Computed values

Sr2Lu6O11 in C2/m, No. 12 was studied in r²SCAN, where its energy of formation equals -3.6 eV per atom.

Li3Ni4F18 in R3, No. 146 was studied in r2SCAN+U, where its energy of formation equals -2.0 eV per atom.

CsRhO2 in C2/m was studied in r²SCAN, where its energy of formation equals -1.1 eV per atom.

Experimentally, BiF3 (Pnma) has a formation enthalpy of -899.6 kJ/mol (solution calorimetry). Within r2SCAN+D4, orthorhombic bismuth fluoride is found to have an energy of formation of -2.6 eV per atom.

Within r2SCAN+D3, BaAl2Si2 in Pnma, No. 62 is found to have an energy of formation of -0.4 eV per atom.

Li2TiV2O6 in C2/m, No. 12 was studied in r2SCAN+U, where its energy of formation equals -2.7 eV per atom.

Lu4AsP3 in R-3m was studied in r²SCAN, where its energy of formation equals -1.8 eV per atom.

Within r²SCAN, SrEuMgWO6 in F-43m is found to have an energy of formation of -3.0 eV per atom.

CrFe2AlGe2 in Cmmm, No. 65 was studied in r²SCAN, where its energy of formation equals 0.0 eV per atom.

Ba2NH (barium nitride hydride) in P-3m1, No. 164 was studied in r2SCAN+rVV10, where its energy of formation equals -0.7 eV per atom.

HgAl2CrF8 in Cmmm, No. 65 was studied in HSE06, where its energy of formation equals -3.1 eV per atom.

ZrIrB in P-62m, No. 189 was studied in r²SCAN, where its energy of formation equals -0.9 eV per atom.

Mn5FeGa2 in P-4m2, No. 115 was studied in r²SCAN, where its energy of formation equals -0.1 eV per atom.

Ag2MnV2O8 in P1 was studied in r2SCAN+U, where its energy of formation equals -1.7 eV per atom.

RbLiZnS2 in I-4m2, No. 119 was studied in HSEsol, where its energy of formation equals -1.3 eV per atom.

Ca2NiOsO6 in P21/c, No. 14 was studied in r²SCAN, where its energy of formation equals -2.1 eV per atom.

Within r2SCAN+U, CrV2O6 in P42/mnm, No. 136 is found to have an energy of formation of -2.4 eV per atom.

CdZnMnTe3 in Imm2, No. 44 was studied in r²SCAN, where its energy of formation equals -0.6 eV per atom.

RbCoSn3 in P63/mmc, No. 194 was studied in r2SCAN+rVV10, where its energy of formation equals -0.1 eV per atom.

Ca3Ru6Al2Ge4 in I4/mmm was studied in r²SCAN, where its energy of formation equals -0.5 eV per atom.

Sc5Fe2Sb in I4/mcm was studied in PBE, where its energy of formation equals -0.4 eV per atom.

pyrochlore Mn2In2O7 was studied in r²SCAN, where its energy of formation equals -2.0 eV per atom.

ordered In0.75Al0.25Sb in I-42m, No. 121 was studied in r²SCAN, where its energy of formation equals -0.3 eV per atom.

RuI2F4 in P-1, No. 2 was studied in r2SCAN+rVV10, where its energy of formation equals -1.3 eV per atom.